compound, symmetry, system, theory, remark, result, experiment
Nb3VC2N2, R3m, -, DFT-r2SCAN, -, formation energy per atom -0.9 eV/atom, -
trigonal In2PSb, P3m1, (0001) in-plane biaxial strain of -1%, DFT (LDA), -, density of electronic states g(E) within roughly 0.2 eV on either side of the Fermi level 0.054 states/eV per atom; energy difference ΔE with respect to the unstrained lattice 2.084 meV/atom; half-trace of the in-plane stress tensor (compression negative) -1.162 GPa, -
trigonal Hf2Mo3N6W, P3m1, external pressure of 6 GPa, DFT-r2SCAN, -, volume 10 A^3/atom, -
cubic LiH (lithium hydride), Fm-3m, (001) in-plane biaxial strain of +1%, RPBE, -, calculated minimum direct energy gap 3.157 eV, -
alpha-stannous pyrophosphate, -, (001) in-plane biaxial strain of +1.5%, DFT-PBEsol, -, energy difference ΔE with respect to the unstrained lattice 1.147 meV/atom; half-trace of the in-plane stress tensor (compression negative) 1.170 GPa, -
orthorhombic AsGaIn2Sb2, Pmn2_1, -, r2SCANh, doubtful, calculated minimum direct energy gap 0.450 eV, -
cubic Ga3Zn, Pm-3m, -, DFT-PBEsol, -, volume 17 A^3/atom, -
cubic boron antimonide, -, -, GW (G0W0@PBE), -, calculated minimum direct energy gap 3.324 eV, -
tetragonal AlCu, P4/mmm, (110) in-plane biaxial strain of -2%, DFT-PBE, without LO-TO splitting, highest-frequency Γ mode without LO–TO splitting 266 1/cm, -
hexagonal SbSe4V, P6_3/mmc, (0001) in-plane biaxial strain of -1.2%, PBE+D3(BJ), -, lattice parameter a 3.492 Å; lattice parameter c 24.81 Å; D_calc 6.194 g/cm^3; average distance from each atom to its closest neighbor 2.648 Å; minimum first-shell coordination distance d_min of V 2.511 Å; maximum first-shell bond length around vanadium 2.511 Å, -
trigonal Bi4P2SeTe5, P3m1, (10-10) in-plane biaxial strain of -2%, DFT-PBEsol, -, volume 28 A^3/atom, -
orthorhombic BCoNi, Ima2, (001) in-plane biaxial strain of -0.8%, PET-OMat-S (machine-learned potential), -, volume 9 A^3/atom, -
marcasite FeS2, Pnnm, +1% biaxial strain in the (001) plane, GW (G0W0@PBEsol), "doubtful: the step to a band edge, which was taken from another method's bands, may not hold here", calculated E_gap 0.7 eV, -
Mo6S8Sn Chevrel phase, -, -, GFN1-xTB (tight binding), -, volume 19 A^3/atom, volume = 18.39 Å³/atom (diffraction)
CuPt-ordered AsIn2P, R3m, (10-10) in-plane biaxial strain of -1.5%, DFT-r2SCAN, -, volume 27 A^3/atom, -
ScYO3, R3c, -, DFT-r2SCAN, doubtful, hole effective mass (harmonic mean over directions) 2.039 m0, -
monoclinic Si3Sn2, C2/m, -, DFT-r2SCAN, -, volume 25 A^3/atom, -
tetragonal CrCu2S4Sn, I-42m, -, DFT-PBE, -, D_calc 4.277 g/cm^3; average distance from each atom to its closest neighbor 2.312 Å; lattice parameter a 5.659 Å; lattice parameter c 10.33 Å; avg. NN distance at the Cr site (4 neighbors) 2.230 Å, -
Ge7Si, Pmm2, +3% biaxial strain in the (100) plane, PET-MAD-S 1.6 (machine-learned potential), -, energy difference ΔE with respect to the unstrained lattice 16.51 meV/atom; half-trace of the in-plane stress tensor (compression negative) 3.809 GPa, -
GaBNAs, P-6m2, +1% uniaxial strain along [11-20], PBE+D3(BJ), -, lattice parameter a 3.294 Å; lattice parameter c 6.769 Å; D_calc 4.395 g/cm^3; average distance from each atom to its closest neighbor 1.904 Å; minimum first-shell coordination distance d_min of B 1.903 Å; maximum first-shell bond length around boron 1.910 Å, -
monoclinic CoIr2RuSi4, Pm, external pressure of 6 GPa, DFT-r2SCAN, -, lattice parameter a 5.552 Å; lattice parameter b 2.953 Å; lattice parameter c 6.297 Å; D_calc 10.56 g/cm^3; average distance from each atom to its closest neighbor 2.355 Å; avg. NN distance at the Ir site (10 neighbors) 2.628 Å, -
rhombohedral AlMo3Nb3Pt, R3, -, PW91, -, density of electronic states g(E) within roughly 0.2 eV on either side of the Fermi level 1.227 states/eV per atom, -
trigonal MnCl2 (manganese(II) chloride), P-3m1, -, PBE+D2, not the ground state, formation energy per atom -1.1 eV/atom, MnCl2 (R-3m): formation enthalpy = -481.3 kJ/mol (298 K)
trigonal MoSSe3W, P3m1, under uniaxial strain of +0.8% in the [11-20] direction, PBE+D3(BJ), -, energy difference ΔE with respect to the unstrained lattice 0.686 meV/atom; uniaxial stress (tension positive) 1.505 GPa, -